Simulation summary

formula, space group, case, lab value, theory, remark, result
InGa3Se2S2, P3m1, "neutral S-on-Se antisite (site 2 of 2), 32-atom cell", -, PBE+D3(BJ), -, average outward displacement of the defect's nearest neighbors -0.033 Å; maximum host-atom displacement 0.033 Å
Cu3Sn intermetallic, P63/mmc, "(0001) facet, 8.5 Å thin film", -, GGA-PBE, -, density of electronic states g(E) within roughly 0.2 eV on either side of the Fermi level 0.270 states/eV per atom
wurtzite aluminum phosphide, P63mc, "neutral aluminum vacancy defect, cell size N_atoms = 48", -, GGA-PBEsol, "doubtful: the moment doesn't fit the electron count, so bands are partly filled on this k-mesh", net spin magnetisation per cell 2.447 μ_B; maximum atom-resolved spin moment 0.242 μ_B
oP10-iron tetraboride(010) surface, -, 10.5 Å thin film, -, LDA, doubtful, vacuum work function 6.06 eV
ordered Hf0.5Zr0.5N(10-10) surface, R-3m, 3.7 Å thin film, -, GGA-PBEsol, -, vacuum work function 3.55 eV
W2Mo2SeTe7, Pm, "neutral Te-on-W antisite (next to 2 Mo and 6 Te), 24-atom cell", -, PBE+D3(BJ), -, density of electronic states g(E) within roughly 0.4 eV on either side of the Fermi level 0.382 states/eV per atom
ordered In0.5Ga0.5Se, P63mc, "2D sheet, 1 monolayer", -, LDA, -, energy of cleavage 0.16 J/m²
indium gallium aluminum oxide In2GaAlO6, R3, "neutral indium vacancy defect (site 1 of 2), vs. pure elements, 40 atoms/cell", -, PBE+D3, doubtful: it includes the strain energy of another functional's geometry, E_f 7.71 eV
boron nitride (BN), Fmm2, "2D sheet, 3 layers thick", "BN (hexagonal (layered), P63/mmc): smallest direct gap = 6.42 eV (film, 300 K, photocurrent excitation spectroscopy)", rev-vdW-DF2, -, theoretical Eg (direct) 4.158 eV
alpha-tungsten disilicide(001) surface, -, 15.7 Å thin film, -, PW91, doubtful: it includes the strain energy of another functional's geometry, specific surface energy 2.42 J/m²
HfZrO4, Pc, "(010) surface, 15.1 Å film", -, PBE+rVV10L, -, ionisation energy 7.08 eV
TaNbO5, Pm, "neutral H interstitial, 28-atom cell", -, r²SCAN, -, net spin magnetisation per cell 1 μ_B; maximum atom-resolved spin moment 0.377 μ_B
cadmium mercury zinc sulfide CdHgZn2S4, Cm, -, -, GGA-PBEsol, -, theoretical VBM–CBM gap 0.84 eV
potassium thallium titanium fluoride KTlTiF6, P3m1, -, -, SevenNet-0 (machine-learned potential), -, volume per atom 16.7 Å3/atom
titanium tin sulfide TiSnS4, Imma, "(110) facet, 10.2 Å thin film", -, GGA-PBE, -, mean distance to the closest neighbouring atom 2.396 Å; film thickness t from the outermost nuclear positions 8.440 Å; closest atom–atom distance 2.290 Å
ClHNa2(11-20) surface, R-3m, 7.4 Å thin film, -, GGA-PBEsol, -, EA 1.46 eV